Computed values

## triclinic F12 Ni1 Ta2 (space group P-1, no. 2)
rVV10 results
magnetic moment: 0.1 Bohr magnetons per atom

## cubic Al2 Er1 (space group Fd-3m, no. 227), ε_biax = +0.8% in the (001) plane
GGA-PBEsol results
magnetic moment: 0.8 Bohr magnetons per atom
measured: unstrained Al2 Er1 (Fd-3m): saturation moment per atom 2.35 μB

## cubic Fe3 Sn1 (space group Pm-3n, no. 223)
r2SCAN+rVV10 results
magnetic moment: 2.0 Bohr magnetons per atom
measured: Fe3 Sn1 (P63/mmc): net moment 1.7 μB/atom (at 2 K, by SQUID magnetometry, on a single crystal)

## tetragonal Co1 Mg1 Sn1 (space group P4/nmm, no. 129)
WC results
magnetic moment: 0.0 Bohr magnetons per atom

## orthorhombic Co1 Fe5 Mn1 Pt1 (space group Amm2, no. 38), at a pressure of 5 GPa
GGA-PBEsol results
magnetic moment: 2.2 Bohr magnetons per atom

## tetragonal Ni1 O6 Se1 Sr2 (space group I4/m, no. 87), using the Sr2NiTeO6 cell parameters
HSE06 hybrid DFT results
magnetic moment: 0.2 Bohr magnetons per atom

## orthorhombic C2 Mn4 Nb1 Pt1 (space group Immm, no. 71)
r2SCAN meta-GGA results
magnetic moment: 0.7 Bohr magnetons per atom

## CdMnSSe (space group Pmm2), spins ferromagnetic
PBEsol+U+SOC results
magnetic moment: 1.2 Bohr magnetons per atom